Simulation summary

Compound  Space group  Case  Functional  Remark  Result  experimental value
hexagonal strontium oxide (SrO)  P6_3/mmc  -  rigid-ion Morse (force field)  -  mean atomic volume 21.0 A^3/atom  SrO (Fm-3m): volume 17.19 Å³/atom (298 K, diffraction)
rhombohedral Ca2PCl  R-3m  -  DFT-PBEsol  -  mass per unit volume 2.469 g/cc; average distance from each atom to its closest neighbor 2.852 Å; unit-cell parameter a 4.135 Å; c 19.97 Å; Ca-site bond length averaged over the 6 nearest neighbours 2.916 Å  -
tetragonal GdPt5Al2  I4/mmm  -  DFT-HSE06  -  bulk modulus B 185 GPa  -
3C-SiC  F-43m  +1% biaxial strain in the (111) plane  EDIP (force field)  without LO-TO splitting  highest optical phonon frequency at Γ 1091 cm⁻¹  unstrained SiC (3C (zinc blende), F-43m): highest zone-centre phonon 797.5 cm⁻¹ (292 K, FTIR reflectance)
tetragonal PTO  P4mm  +4.5% biaxial strain in (110), no Poisson relaxation  DFT-PBEsol  -  theoretical band gap 1.74 eV  -
rhombohedral thallium bismuth telluride (TlBiTe2)  R3m  -  HISS  without LO-TO splitting  highest optical phonon frequency at Γ 123 cm⁻¹  -
CsRbH4As2  Pm  -  DFT-r2SCAN  -  directionally averaged hole effective mass (harmonic mean) 0.659 m_0  -
tetragonal AlB2N2P  I-4m2  -1.5% [001] uniaxial strain  DFT (LDA)  -  theoretical band gap 1.02 eV  -
tetragonal KNa2SbO4  I-42m  in the RbNa2SbO4 lattice  RS-DDH  -  theoretical direct gap Eg,dir 6.186 eV  -
HgZn4Te5  Imm2  -  DFT-r2SCAN  -  electron band mass 0.09 m_0  -
tetragonal Y2AgCu  P4/mmm  -  DFT-PBEsol  -  C13 61.75 GPa; C33 108.5 GPa; C44 37.94 GPa; direction-averaged Drude plasma frequency 4.968 eV; in-plane Drude plasma frequency 4.943 eV; Drude ħω_p (c-axis component) 5.016 eV  -
rhombohedral In3AlP3Sb  R3m  -  DFT-PBEsol  -  mean atomic volume 26.2 A^3/atom  -
tetragonal Zr2TiHfN4  I4/mmm  -  DFT-r2SCAN  -  DOS near EF (about ±0.2 eV) 0.352 states/eV per atom  -
hexagonal Sr2AgGa3  P-6m2  -  DFT-PBEsol  -  mean atomic volume 24.9 A^3/atom  -
C2F4  P21/c  -  DFT (LDA)  -  mean atomic volume 10.3 A^3/atom  -
Mn2InGa2  Cmmm  -  PET-OMat-S (machine-learned potential)  not the ground state  polycrystalline shear modulus in the Voigt-Reuss-Hill approximation 21.70 GPa; polycrystalline Young's modulus (Hill) 58.10 GPa; VRH Poisson's ratio 0.339; longitudinal sound speed in the polycrystalline material 3.478 km/s; transverse acoustic velocity vT in polycrystalline form 1.717 km/s; Debye temperature ΘD from the average sound velocity 225.8 K  -
tetragonal YCoIn5  P4/mmm  -  DFT-PBEsol  -  room-temperature resistivity 12.5 μΩ·cm  -
SnCoGe  F-43m  -  DFT-PBEsol  -  frequency of the lowest Γ-point optical mode (negative values denote imaginary frequencies) 154.5 cm⁻¹; EPC constant λ 0.488; mean free path le of conduction electrons at 300 K 6.005 nm  -
CrB-type nickel monoboride  -  -1.5% [010] uniaxial strain  DFT-r2SCAN  -  DOS near EF (about ±0.2 eV) 0.271 states/eV per atom; mean Fermi velocity ⟨vF⟩ 4.725 10⁵ m/s; strain energy 2.241 meV/atom; uniaxial normal stress (compression negative) -6.227 GPa  -
tetragonal CsAgPo  P4/nmm  +3% biaxial strain in (001), no Poisson relaxation  DFT-HSE06  -  average distance from each atom to its closest neighbor 3.329 Å; minimum distance from Ag to its nearest neighbors 3.079 Å; largest Ag–ligand distance in the first coordination shell 3.079 Å  -
orthorhombic InAl3P2SbAs  Amm2  -  DFT-HSE06  -  Sb–neighbour distance averaged over the 4 closest atoms 2.633 Å  -
In6GaPAs6  R3m  -  r²SCAN+D3(BJ)-ATM  -  mean atomic volume 27.0 A^3/atom  -
tetragonal CaCoGeSi2  I4mm  -  PET-OMat-S (machine-learned potential)  without LO-TO splitting  highest optical phonon frequency at Γ 373 cm⁻¹  -
CaInVF6  P312  -1.5% uniaxial strain along [0001]  DFT-r2SCAN  -  max. atomic spin moment ms 1.650 μB  -